DFT results

Within r2SCAN+U, monoclinic FePO4 is found to have a volume of 13.9 Å³ per atom. In the lab, FePO4 (P21/c) shows a volume of 13.69 Å³/atom (295 K, diffraction).
Within r2SCAN+rVV10, orthorhombic AgCsSe4 [P2_12_12_1, orthorhombic] is found to have a volume of 30.0 Å³ per atom. Experimentally, it has a volume of 30.79 Å³/atom (diffraction).
Within HSE06 hybrid DFT, monoclinic HfZn2O4 [C2/m, monoclinic] is found to have a volume of 12.9 Å³ per atom.
Within r2SCAN+U, rhombohedral Mg2Fe2ZrTiP6O24 [R3, rhombohedral] is found to have a volume of 12.3 Å³ per atom.